Formula & Symmetry & System & measured & Functional & Remark & Result \\
\hline
HgZn3Se2Te2 & P3m1, #156 & - & - & r2SCAN & doubtful: it includes the strain energy of another functional's geometry & formation enthalpy -0.52 eV/atom \\
BaBi2Te4 & - & two-dimensional (2D) nanosheet & - & r2SCAN & - & direction-averaged hole mass mh (harmonic mean) 0.592 m_0 \\
rocksalt lithium bromide & Fm-3m, #225 & under an applied pressure of 0.5 GPa & LiBr (NaCl structure, Fm-3m) at ambient pressure: band gap = 7.95 eV & PBE+D3(BJ) & - & theoretical lowest direct bandgap 5.309 eV \\
Sr3CoRhO6 & C2/c, #15 & - & - & PBE+U & - & formation enthalpy -2.36 eV/atom \\
AuCd & P-6m2, #187 & - & - & r2SCAN & - & DOS near EF (about ±0.2 eV) 0.292 states/eV per atom; Hill shear modulus 18.04 GPa; Young's modulus (Voigt–Reuss–Hill average) 50.54 GPa; c11 85.99 GPa; c12 71.30 GPa; c13 100.0 GPa \\
PbZnTe2 & P-4m2 & - & - & PBEsol+U & doubtful: the gap is so narrow that the bands may be inverted & electron effective mass m* 0.23 m_0 \\
Co3Sn3Si & Cm, #8 & - & - & PET-OMat-S (machine-learned potential) & - & Hill shear modulus 40.63 GPa; Young's modulus (Voigt–Reuss–Hill average) 106.4 GPa; νH 0.309; polycrystalline P-wave velocity 4.335 km s⁻¹; polycrystalline transverse sound velocity 2.279 km s⁻¹; Debye temperature from elastic constants 295.0 K \\
InGa3Se3S & P3m1 & -1% biaxial strain in the (0001) plane & - & r2SCAN+D3(BJ) & - & direction-averaged hole mass mh (harmonic mean) 0.363 m_0; elastic strain energy 2.030 meV per atom; avg. in-plane stress (+ = tension) -1.210 GPa \\
Hf3ZrO8 & Amm2, #38 & ε_[001] = +1%, uniaxial & - & r2SCAN & - & theoretical lowest direct bandgap 5.075 eV \\
HfZr3Se8 & C2/m, #12 & - & - & PBEsol & doubtful: the gap is so narrow that the bands may be crossed or inverted & theoretical band-gap energy 0.05 eV \\
CuGeP2 & I-42d, #122 & - & - & PET-OMat-S (machine-learned potential) & - & compression modulus 82 GPa \\
Sn2ZnSe3 & P-3m1, #164 & - & - & PBE & - & cell volume per atom 24.9 Å³/atom \\
NiPt & P-6m2 & - & Ni0.5Pt0.5 (alloy, Fm-3m): saturation moment per atom = 0.22 μB (average moment per atom) & PBEsol & - & net spin moment 0.53 μB per atom \\
InPbTe2 & P4/mmm, #123 & - & - & PBEsol & - & cell volume per atom 31.4 Å³/atom \\
cesium hexafluoronickelate(IV) & Fm-3m, #225 & - & - & r2SCAN & - & electron effective mass m* 5.39 m_0 \\
LaYTa2O8 & P2 & +2.4% biaxial strain in the (001) plane & - & PBE & - & elastic strain energy 8.512 meV per atom; avg. in-plane stress (+ = tension) 4.308 GPa \\
Hf2SnO6 & P-3m1, #164 & - & - & PBE & doubtful: it includes the strain energy of another functional's geometry & formation enthalpy -2.79 eV/atom \\
RuIrCo & P3m1, #156 & - & - & PBEsol & - & formation enthalpy 0.10 eV/atom \\
dolomite-type BaB2TiO6 & - & ε_[0001] = +2%, uniaxial & unstrained BaB2TiO6 (R-3): volume = 11.92 Å³/atom (diffraction) & PBEsol & - & cell volume per atom 12.0 Å³/atom \\
Al6Se7 & P21/m, #11 & - & - & r2SCAN & - & cell volume per atom 21.5 Å³/atom \\
Mg2CdZnS4 & I-42m, #121 & - & - & PBE & - & formation enthalpy -1.06 eV/atom \\
BaSrHf2O6 & P4/mmm, #123 & (001) biaxial strain, ε = -2% & - & PET-OMat-S+D3(BJ) (machine-learned potential) & - & elastic strain energy 14.47 meV per atom; avg. in-plane stress (+ = tension) -8.527 GPa \\
Ti2HfCN2 & I4/mmm, #139 & ε_[001] = -3%, uniaxial & - & MACE-MPA-0 (machine-learned potential) & - & elastic strain energy 17.48 meV per atom; uniaxial tensile stress (negative in compression) -18.41 GPa \\
NaY2ScS4 & C2/m, #12 & ε_[010] = +3%, uniaxial & - & PET-MAD-S 1.6 (machine-learned potential) & - & elastic strain energy 4.766 meV per atom; uniaxial tensile stress (negative in compression) 2.427 GPa \\
Pb2Hg4S3Te3 & P3m1, #156 & - & - & PBEsol & - & formation enthalpy -0.17 eV/atom \\
α-tungsten trioxide & P4/nmm, #129 & - & - & PBE & - & energy relative to the P-421m phase 3.99 meV per atom \\
WMoIrPt & Pmm2 & - & - & PW91 & doubtful: it includes the strain energy of another functional's geometry & formation enthalpy -0.31 eV/atom \\
GeC2O6 & C222, #21 & - & - & PW91 & doubtful & direction-averaged hole mass mh (harmonic mean) 2.251 m_0 \\
PbAl2ZrO6 & P4/mmm, #123 & - & - & SCAN & - & electron effective mass m* 0.72 m_0 \\
ZnMg3O4 & P4mm, #99 & - & - & r2SCAN+D3(BJ) & - & direction-averaged hole mass mh (harmonic mean) 0.749 m_0 \\
Mg2TiSiO6 & R3, #146 & - & - & PBEsol & - & electron effective mass m* 2.10 m_0 \\
VReS4 & - & two-dimensional (2D) nanosheet, uniaxial Δa/a0 = +3%, with a the shortest lattice vector & - & optB88-vdW & - & VBM depth below vacuum 5.61 eV \\